Computed values

crystal & space group & system & theory & remark & computed bandgap [eV] & lab value \\
\hline
InGaP2 & P3m1 & +4.5% biaxial strain in the (0001) plane & vdW-DF & doubtful: the gap is so narrow that the bands may be crossed or inverted & 0.1 & unstrained InGaP2 (alloy, F-43m): band gap = 1.9 eV (295 K) \\
monoclinic RbNaH2O2 & Pm & -1% uniaxial deformation along [001] & HSE06@PBE & - & 4.4 & - \\